Simulation summary

Task: estimate the PET-OMat-S (machine-learned potential) result for LuInGa2O6 (lutetium indium gallium oxide) (P-3m1) (under biaxial strain of -3% in the (0001) plane).
Answer: atomic volume 11.7 Å³ per atom

Q: What does CHGNet 0.3.0 (machine-learned potential) give for MgZrOs2C4 (magnesium zirconium osmium carbide) (P4mm)?
A: The atomic volume is 12.2 Å³ per atom.

Task: estimate the DFT-LDA result for Al2AsP (R3m) (under biaxial strain of -0.5% in the (0001) plane).
Answer: atomic volume 21.0 Å³ per atom

Q: What does DFT-LDA give for CuBrI (P-4m2)?
A: The atomic volume is 26.1 Å³ per atom.

Task: estimate the PET-OMat-S (machine-learned potential) result for Ag6MoO8Si (R3) (under biaxial strain of +2.25% in the (10-10) plane).
Answer: atomic volume 16.1 Å³ per atom

Task: estimate the DFT (PBEsol) result for PdIn (Pm-3m) (at 6 GPa).
Answer: atomic volume 16.5 Å³ per atom

Task: estimate the DFT-LDA result for nevskite (bismuth monoselenide) (P-3m1).
Answer: atomic volume 28.3 Å³ per atom
In experiments on BiSe (Fm-3m), the volume is 26.87 Å³/atom (diffraction).

Task: estimate the EAM (force field) result for Co2PdNi3 intermetallic (P3m1) (under biaxial strain of -1.5% in the (0001) plane).
Answer: atomic volume 11.6 Å³ per atom

Q: What does DFT (PBEsol) give for CSiSn (C2/m)?
A: The atomic volume is 17.0 Å³ per atom.

Q: What does r2SCAN meta-GGA give for CuAuSn8 intermetallic (C222)?
A: The atomic volume is 24.7 Å³ per atom.

Q: What does MACE-MPA-0 (machine-learned potential) give for YAg (Pm-3m)?
A: The atomic volume is 24.4 Å³ per atom.
In experiments on it, the volume is 23.52 Å³/atom (diffraction).

Task: estimate the PET-OMAD-S (machine-learned potential) result for GaAlO3 (gallium aluminum oxide) (R3c) (under biaxial strain of -0.75% in the (10-10) plane).
Answer: atomic volume 9.0 Å³ per atom

Task: estimate the SevenNet-l3i5 (machine-learned potential) result for Ba3Ti2SnO9 (barium titanium tin oxide) (Cmm2) (+2.4% axial strain in the [010] direction).
Answer: atomic volume 14.0 Å³ per atom

Task: estimate the DFT (PBE) result for Li3Ni4NbO8 (C2/m) (spins alternating (010) planes).
Answer: atomic volume 9.4 Å³ per atom

Q: What does r2SCAN meta-GGA give for Cs2SnI6 (Fm-3m) (+1.5% biaxial strain in the (001) plane)?
A: The atomic volume is 46.7 Å³ per atom.
In the lab, unstrained Cs2SnI6 (Fm-3m) shows a volume of 43.67 Å³/atom (293 K, diffraction).

Task: estimate the r2SCAN meta-GGA result for orthorhombic tridymite (SiO2) (C2221) (+1.5% uniaxial strain along [010]).
Answer: atomic volume 15.0 Å³ per atom
In the lab, unstrained SiO2 (C2221) shows a volume of 15.08 Å³/atom (diffraction).